Simulation summary

B$_4$As$_3$P in #186 by MS1 => ΔE$_f$ -0.21 eV/atom
RhGa3 in P42/mnm by HSE (remark: doubtful: it includes the strain energy of another functional's geometry) => ΔE$_f$ -0.58 eV/atom; vs expt.: formation enthalpy -179 kJ/mol (by direct synthesis calorimetry)
AlZnTi$_2$ (110) in #123, 3.9 Å thick by MS1 (remark: doubtful: it includes the strain energy of another functional's geometry) => surface energy 1.82 J/m2
Pd$_2$PtY$_3$Mg$_3$ in #189 by r2SCAN+SOC => near-Fermi-level density of states (DOS, window half-width ≈ 0.2 eV) 0.683 states/eV per atom
monoclinic ZrO$_2$ in #14, Zn dopant on a Zr site (Zn$_\text{Zr}$), 1 of 8 replaced by HSE => ΔE$_{sub}$ 11.18 eV
Ni$_4$PdV in #216 by LDA => near-Fermi-level density of states (DOS, window half-width ≈ 0.4 eV) 1.014 states/eV per atom
Bi$_4$Si$_3$O$_{12}$ in #220, Cd dopant on a Bi site (Cd$_\text{Bi}$), 1 of 8 replaced by r²SCAN => ΔE$_{sub}$ 2.33 eV
CdY$_2$Ge$_2$ in #127, Ga dopant on a Cd site (Ga$_\text{Cd}$), 1 of 6 replaced by MACE-MPA-0 (machine-learned potential) => ΔE$_{sub}$ 0.02 eV